Q: What does hybrid DFT (HSE06) give for SrCaCl2F2 (P4/nmm, tetragonal)?
A: The computed band gap is 7.0 eV.

Task: estimate the r²SCAN+rVV10 result for lithium magnesium chloride (Li2MgCl4) (Imma, orthorhombic).
Answer: computed band gap 6.2 eV

Task: estimate the hybrid DFT (HSE06) result for dipotassium ditelluride (P6_3/mmc, hexagonal).
Answer: computed band gap 1.5 eV

Task: estimate the an optimally tuned hybrid with spin-orbit coupling result for magnesium mercury zinc sulfide (MgHgZn2S4) (I-42m, tetragonal).
Answer: computed band gap 3.2 eV

Q: What does hybrid DFT (HSE06) give for GeSeS (I2_12_12_1, orthorhombic)?
A: The computed band gap is 2.9 eV.

Task: estimate the G0W0 with spin-orbit coupling result for chalcopyrite cadmium silicon diarsenide.
Answer: computed band gap 1.5 eV
Measurements on it find a band gap of 1.55 eV (chalcopyrite, at Γ).

Task: estimate the hybrid DFT (HSE06) result for InSiTe3 (P-31m, trigonal).
Answer: computed band gap 0.9 eV

Task: estimate the DFT (r2SCAN) result for niobium sulfide (Nb3S4) (P6_3/m, hexagonal).
Answer: computed band gap 0.0 eV
When it is measured, the band gap is 0 eV (a metal, no gap).

Task: estimate the hybrid DFT (HSE06) result for rubidium lithium cadmium oxide (RbLiCdO2) (C2/m, monoclinic).
Answer: computed band gap 2.6 eV

Q: What does DFT (r2SCAN) give for cubic strontium nickelate?
A: The computed band gap is 0.0 eV.

Q: What does DFT (r2SCAN) give for AlSiCN (Pmn2_1, orthorhombic)?
A: The computed band gap is 3.5 eV.

Task: estimate the hybrid DFT (HSE06) result for zinc aluminum sulfide (Zn5Al2S8) (I-4m2, tetragonal).
Answer: computed band gap 3.5 eV

Q: What does hybrid DFT (HSE06) give for Mg2Al2SiO5(OH)4 (P2_1, monoclinic)?
A: The computed band gap is 7.2 eV.

Q: What does hybrid DFT (HSE06) give for samarium rhodium germanide (Sm3Rh2Ge3) (Cmcm, orthorhombic) (remark: 4f levels left out)?
A: The computed band gap is 0.0 eV.

Q: What does an optimally tuned hybrid with spin-orbit coupling give for orthorhombic magnesium germanium nitride?
A: The computed band gap is 4.7 eV.
When MgGeN2 (Pna21) is measured, the band gap is 4.28 eV (film, optical transmittance).

Q: What does hybrid DFT (HSE06) give for strontium magnesium gallium nitride (SrMg2Ga2N4) (C2/m, monoclinic)?
A: The computed band gap is 2.8 eV.

Q: What does hybrid DFT (HSE06) give for CaGaGeH (P3m1, trigonal)?
A: The computed band gap is 0.9 eV.

Q: What does r²SCAN+rVV10 give for Ni(NH3)2C2O4 (C2/c)?
A: The computed band gap is 2.5 eV.

Task: estimate the G0W0 with spin-orbit coupling result for silver zinc indium telluride (AgZnInTe3) (Cm, monoclinic).
Answer: computed band gap 1.0 eV

Q: What does hybrid DFT (HSE06) give for barium chlorate (Fdd2, orthorhombic)?
A: The computed band gap is 7.1 eV.

Task: estimate the r²SCANh result for double perovskite strontium nickel tungstate (I4/m, tetragonal).
Answer: computed band gap 3.9 eV
In experiments on it, the band gap is 3.17 eV (powder, diffuse reflectance).

Q: What does HSE06 with spin-orbit coupling give for Sr2Bi (I4/mmm)?
A: The computed band gap is 0.0 eV.

Task: estimate the hybrid DFT (HSE06) result for BaZr(BO3)2 (R-3).
Answer: computed band gap 6.1 eV

Task: estimate the r²SCAN+rVV10 result for barium cadmium sulfide (Ba2CdS3) (Pnma, orthorhombic).
Answer: computed band gap 2.6 eV

Task: estimate the hybrid DFT (HSE06) result for scandium aluminum oxide (Sc3Al5O12) (Ia-3d, cubic).
Answer: computed band gap 5.8 eV

Task: estimate the hybrid DFT (HSE06) result for sodium monosilicide (C2/c, monoclinic).
Answer: computed band gap 1.6 eV

Q: What does r²SCAN+rVV10 give for KLi2(OH)3 (P2_1/m, monoclinic)?
A: The computed band gap is 5.5 eV.

Task: estimate the hybrid DFT (HSE06) result for the Sc-Ni-Bi compound Sc12Ni5Bi (Immm, orthorhombic).
Answer: computed band gap 0.0 eV

Q: What does hybrid DFT (HSE06) give for lithium indium aluminum selenide (Li2InAlSe4) (I-4, tetragonal)?
A: The computed band gap is 3.2 eV.

Q: What does hybrid DFT (HSE06) give for strontium vanadium oxide (SrV4O10) (P-1, triclinic)?
A: The computed band gap is 2.7 eV.

Q: What does DFT (r2SCAN) give for the Ti-Mo-Ga compound Ti3MoGa2 (Cmmm, orthorhombic)?
A: The computed band gap is 0.0 eV.

Q: What does an optimally tuned hybrid with spin-orbit coupling give for ordered chalcopyrite zinc tin diphosphide?
A: The computed band gap is 1.6 eV.
In the lab, ZnSnP2 (I-42d) shows a band gap of 1.66 eV (chalcopyrite, at Γ).